Simulation summary

With hybrid DFT (HSE06), we obtain for Cs2MoBr5I in I4mm (-0.75% biaxial strain in the (001) plane) (remark: doubtful: the run may have ended in a false, metastable or unconverged electronic or spin state) a computed band gap E_g of 0.0 eV.
With DFT (PBEsol), we obtain for tetragonal Ni5Mn3 intermetallic in I4/mmm (remark: without LO-TO splitting) a maximum zone-center phonon frequency (no LO-TO splitting) of 290 cm-1.
Calculations on AgNaIn2Te4 in I-4 with DFT (r2SCAN) yield a computed direct gap E_g,dir of 1.040 eV.
With PET-MAD-S 1.6+D3(BJ) (machine-learned potential), we obtain for Bi2S2ICl in P3m1 a Hill-averaged shear modulus G_H of 12.95 GPa, a Hill Young's modulus E_H of 32.98 GPa, a c11 of 58.26 GPa, a c12 of 23.00 GPa, a c13 of 11.95 GPa and a c33 of 27.58 GPa.
With LDA (VWN), we obtain for cubic NpAl3 intermetallic in Pm-3m (+4.5% strain applied along the [110] axis) (remark: not the ground state) an average DOS within approximately ±0.2 eV of the Fermi level of 1.992 states/eV per atom, an avg. Fermi velocity v_F of 1.164 10⁵ m/s, a spin polarisation of the electronic states near the Fermi level of 73.27 % and a maximum local spin moment of 3.355 μ_B. Experiment gives unstrained NpAl3 (Pm-3m) an ordered moment of 1.3 μB (polycrystal, for Np, neutron diffraction and 237Np Mössbauer spectroscopy).
Calculations on monoclinic aluminum gallium tin sulfide AlGa3Sn4S4 in Pm with rVV10 (remark: doubtful: the cell's symmetry or starting geometry may have kept it from a lower structure) yield a lattice parameter a of 6.234 angstrom, a b-axis lattice constant of 3.555 angstrom, a cell length c of 14.09 angstrom, a mass per unit volume of 4.515 g/cm³, a mean NN distance of 2.475 angstrom and a β angle of the conventional unit cell of 98.72 °.
With rVV10, we obtain for orthorhombic C6H2Cl2N2O in P212121 a Hill-averaged shear modulus G_H of 5.11 GPa, a Hill Young's modulus E_H of 13.63 GPa and a Voigt-Reuss-Hill Poisson ratio ν_VRH of 0.333.
Calculations on tetragonal RuIr8 intermetallic in I4/mmm (under uniaxial strain of +3% in the [100] direction, other dimensions fixed) with DFT (PBEsol) yield an average DOS within approximately ±0.2 eV of the Fermi level of 0.892 states/eV per atom, an energy difference ΔE with respect to the unstrained lattice of 26.01 meV/atom and a σ_uniaxial (tensile > 0) of 18.92 GPa.